Simulation summary

## SrSnO3 (strontium stannate) (Imma), Ba on the Sr site, sublattice concentration 1/6
optB88-vdW results
remark: doubtful: it includes the strain energy of another functional's geometry
substitutional energy: 0.2 eV

## Mg2ZrRh (P4mm), (110) face, thickness t = 6.9 Å
r2SCAN results
vacuum work function: 3.8 eV

## MoPt2Si2Ge, (010) surface slab, film thickness ~9 Å, plane indexed on the ordered lattice, Ni replacing the outermost Si atoms
PBEsol results
vacuum work function: 4.7 eV

## BaAgBi (P4/nmm)
HISS+SOC results
remark: doubtful: so small a gap may close between the k-points
calculated band gap: 0.1 eV

## CsNiC2N2Br (I4/mmm), neutral antisite Ni on the Br sublattice, calculated in a cell of 28 atoms
BEEF-vdW results
remark: doubtful: the moment doesn't fit the electron count, so bands are partly filled on this k-mesh
calculated occupied-unoccupied gap: 0.000 eV

## CrSeI (P2_1/m)
r²SCAN+SOC results
remark: doubtful
electron effective mass m*: 1.54 m_0

## In2Ga4P3As3 (P1)
PBEsol results
calculated occupied-unoccupied gap: 0.160 eV

## AgBiOS (P4/nmm)
r²SCAN+D4 results
calculated band gap: 0.9 eV
experiment: band gap = 1.5 eV (tetragonal ZrSiCuAs type, powder, diffuse reflectance UV-Vis)